First-principles data

We ran r²SCAN+D3(BJ)-ATM on Li3NbO4 (I4/mmm) (-0.75% biaxial strain in the (110) plane) (remark: without LO-TO splitting) and found that its highest-frequency Γ mode without LO–TO splitting is 704 cm⁻¹. When tetragonal Y2NBi (P4/nmm, #129) (biaxial ε_∥ = +1%, (110) plane) is calculated with r2SCAN meta-GGA (remark: without LO-TO splitting), the highest-frequency Γ mode without LO–TO splitting is 498 cm⁻¹. We ran rVV10 on fluorite-type SrCl2 (Fm-3m) (-2.4% uniaxial strain along [110], other dimensions held) (remark: without LO-TO splitting) and found that its highest-frequency Γ mode without LO–TO splitting is 196 cm⁻¹. We ran r2SCAN meta-GGA on orthorhombic ordered Mg0.5Cd0.5Se0.5S0.5 (Pmm2, #25) (biaxial ε_∥ = -2.25%, (001) plane) (remark: without LO-TO splitting) and found that its highest-frequency Γ mode without LO–TO splitting is 281 cm⁻¹. When rhombohedral Pb4SnSe2Te3 (R3m, #160) is calculated with PET-OMAD-S (machine-learned potential) (remark: without LO-TO splitting), the highest-frequency Γ mode without LO–TO splitting is 141 cm⁻¹. We ran r²SCAN+D3(BJ) on ceria (CeO2) (Fm-3m) (+3% shear strain between [001] and [110]) (remark: without LO-TO splitting) and found that its highest-frequency Γ mode without LO–TO splitting is 442 cm⁻¹. In experiments on unstrained CeO2 (fluorite, Fm-3m), the highest zone-centre phonon is 465 cm⁻¹. When Ta5Mo3 (Im-3m) is calculated with EAM (force field) (remark: without LO-TO splitting), the highest-frequency Γ mode without LO–TO splitting is 230 cm⁻¹. When Ca2Ni3As (R-3m) is calculated with HSE06 hybrid DFT (remark: without LO-TO splitting), the highest-frequency Γ mode without LO–TO splitting is 239 cm⁻¹.